Computed values

| Formula | Symmetry | Case | experiment | Functional | Remark | Result |
|---|---|---|---|---|---|---|
| TiSn3S6Se2 | R-3m | neutral Se-on-Sn antisite (Se_Sn), 24-atom supercell | - | PBE0 | - | calculated largest energy gap near the Fermi level 1.719 eV; calculated gap between the highest occupied and lowest unoccupied levels 1.719 eV |
| KIO3 | R3c | - | KIO3 (P1): optical gap 4.02 eV (single crystal, 298 K, optical absorption edge) | evGW@r2SCAN | - | calculated largest energy gap near the Fermi level 5.524 eV; calculated gap between the highest occupied and lowest unoccupied levels 5.524 eV |
| spinel Mg2GeO4 | - | Pb atom occupying a Mg lattice site (Pb_Mg), site fraction 1/16 | Mg2GeO4 (spinel, Fd-3m): optical gap 5.1 eV (film, spectroscopic ellipsometry) | PBE0 | - | calculated largest energy gap near the Fermi level 3.816 eV; calculated gap between the highest occupied and lowest unoccupied levels 3.816 eV |
| Sc2InAl5N8 | Pm | neutral Al vacancy (site 2 of 5), 32-atom cell | - | DD-PBE0 | doubtful: the moment doesn't fit the electron count, so bands are partly filled on this k-mesh | calculated largest energy gap near the Fermi level 1.536 eV; calculated gap between the highest occupied and lowest unoccupied levels 0.000 eV; total magnetic moment per cell 1.5 μ_B; largest atomic spin magnetic moment 0.546 μ_B |
| Li2SnS3 | C2/c | neutral S self-interstitial (S_i), 24-atom supercell | undoped Li2SnS3 (C2/c): band gap 2.38 eV | r²SCAN | - | calculated largest energy gap near the Fermi level 1.375 eV; calculated gap between the highest occupied and lowest unoccupied levels 1.375 eV |
| Cu2ZnSiS2Se2 | C2 | - | - | HISS | - | calculated largest energy gap near the Fermi level 2.601 eV; calculated gap between the highest occupied and lowest unoccupied levels 2.601 eV |
| La3InO6 | Cmc21 | Fe substituting for In, 1 in 4 | - | DD-PBE0 | - | calculated largest energy gap near the Fermi level 4.821 eV; calculated gap between the highest occupied and lowest unoccupied levels 4.821 eV; total magnetic moment per cell 5 μ_B; largest atomic spin magnetic moment 3.912 μ_B |
| Rb2AcLaSe4 | P2/m | Ba atom occupying a La lattice site (Ba_La), site fraction 1/4 | - | HSE06 | - | calculated largest energy gap near the Fermi level 3.192 eV; calculated gap between the highest occupied and lowest unoccupied levels 0.000 eV |
| CaInGaF6 | P312 | - | - | DD-r2SCANH | - | calculated largest energy gap near the Fermi level 6.711 eV; calculated gap between the highest occupied and lowest unoccupied levels 6.711 eV |
| TiGe3O8 | Pmmm | Sb atom occupying a Ge lattice site (Sb_Ge) (site 2 of 3), site fraction 1/9 | - | HSE06 | doubtful: the moment doesn't fit the electron count, so bands are partly filled on this k-mesh | calculated largest energy gap near the Fermi level 2.424 eV; calculated gap between the highest occupied and lowest unoccupied levels 0.000 eV; total magnetic moment per cell 0.748 μ_B; largest atomic spin magnetic moment 0.281 μ_B |
| BiSeO3Cl | P212121 | Al atom occupying a Se lattice site (Al_Se), site fraction 1/4 | - | PBEsol | - | calculated largest energy gap near the Fermi level 2.956 eV; calculated gap between the highest occupied and lowest unoccupied levels 0.000 eV |
| Y3BiO7 | Cmcm | S atom occupying an O lattice site (S_O) (site 3 of 4), site fraction 1/28 | - | r²SCAN | - | calculated largest energy gap near the Fermi level 1.674 eV; calculated gap between the highest occupied and lowest unoccupied levels 1.674 eV |
| Rb4Au2O | C2/m | - | - | HSE06 | - | calculated largest energy gap near the Fermi level 1.467 eV; calculated gap between the highest occupied and lowest unoccupied levels 1.467 eV |
| ordered In0.5Al0.5As0.25Sb0.75 | Cm | neutral As-on-In antisite (As_In) (site 1 of 4), 48-atom supercell | - | r2SCAN0 | - | calculated largest energy gap near the Fermi level 0.781 eV; calculated gap between the highest occupied and lowest unoccupied levels 0.781 eV |
| thortveitite-type Sc2Ge2O7 | C2/m | - | - | LDA | - | calculated largest energy gap near the Fermi level 4.393 eV; calculated gap between the highest occupied and lowest unoccupied levels 4.393 eV |
| NaAgF2 | P63/mmc | neutral Ag vacancy, 32-atom cell | - | PBEsol | - | calculated largest energy gap near the Fermi level 1.178 eV; calculated gap between the highest occupied and lowest unoccupied levels 0.000 eV |